Simulation summary

Crystal & Symmetry & Theory & Result & expt. \\
\hline
Al3GaN4 & P63mc & evGW0@r2SCAN & calculated band gap E_g 5.47 eV & Al3GaN4 (alloy, P63mc): band gap 5.2 eV (film, doped, 295 K, photoluminescence) \\
anatase-type stannic oxide & - & r²SCAN & total energy with respect to the Cc structure -389.5 meV atom⁻¹ & - \\